{"formula": "Ir10CoNi", "sg": "I4/mmm, no. 139", "xc": "r2SCAN", "magnetic moment [μ_B/atom]": 0.27}
{"formula": "Sr2CdIn3", "sg": "Cm, no. 8", "xc": "r2SCAN", "intrinsic resistivity at 300 K [micro-ohm cm]": 36.6}
{"formula": "LiAlSi", "sg": "F-43m, no. 216", "xc": "AM05", "volume per atom [Å^3/atom]": 17.3, "lab value": "volume = 17.38 Å³/atom (diffraction)"}
{"formula": "NbPd2", "sg": "Immm, no. 71", "case": "(100)-plane biaxial strain: -2%", "xc": "PBEsol", "volume per atom [Å^3/atom]": 15.0}
{"formula": "MgZnSSe", "sg": "Cc, no. 9", "xc": "r²SCAN+D3(BJ)-ATM", "remark": "doubtful: it includes the strain energy of another functional's geometry", "mixing energy relative to Mg2SSe and Zn2SSe in the I-42d structure [meV atom⁻¹]": 11.16}
{"formula": "TaIrSi", "sg": "F-43m, no. 216", "xc": "PBEsol", "E_form [eV/atom]": -0.73}
{"formula": "scandium sesquiselenide (Sc2Se3)", "sg": "Immm, no. 71", "case": "uniaxial strain ε = +0.5% along [010]", "xc": "LDA", "calculated minimum direct band gap [eV]": 1.126, "lab value": "unstrained Sc2Se3 (Fddd): band gap = 2.13 eV"}
{"formula": "LiIn2SbS2", "sg": "I-4m2, no. 119", "xc": "LAK", "remark": "doubtful", "harmonic average of the effective mass of holes over crystal directions [m_0]": 0.264}
{"formula": "HfZr3Ni2", "sg": "P4mm, no. 99", "xc": "LDA", "volume per atom [Å^3/atom]": 17.2}
{"formula": "ZnRh2In", "sg": "Fm-3m, no. 225", "xc": "TM", "volume per atom [Å^3/atom]": 14.8}
{"formula": "silicon monophosphide (SiP)", "sg": "R-3m, no. 166", "xc": "LDA", "calculated minimum direct band gap [eV]": 1.870, "lab value": "SiP (Cmc21): band gap = 1.71 eV"}
{"formula": "Al7P4As3", "sg": "R3m, no. 160", "xc": "r2SCAN", "static k value": 9.8}
{"formula": "NaAuH2", "sg": "R-3m, no. 166", "xc": "PET-MAD-S 1.6 (machine-learned potential)", "G_Hill [GPa]": 7.00, "Young's modulus E in the Hill approximation [GPa]": 19.23, "C11 [GPa]": 29.13, "C12 [GPa]": 18.55, "C13 [GPa]": 20.19, "C33 [GPa]": 66.74}
{"formula": "VB", "sg": "Pnma", "xc": "PBEsol", "electron-phonon coupling constant λ": 0.155, "electronic mean free path ℓ at room temperature [nm]": 16.45}
{"formula": "AgCuZnSiS4", "sg": "I-4, no. 82", "xc": "HSE06", "softest optical mode frequency at q = 0 (negative if unstable) [1/cm]": 63.76}
{"formula": "Ti2GaN", "sg": "R-3m", "case": "at 5 GPa", "xc": "TM", "N(E) within ~0.2 eV of E_F [states/eV per atom]": 0.381, "mean Fermi velocity ⟨v_F⟩ [10⁵ m/s]": 3.677}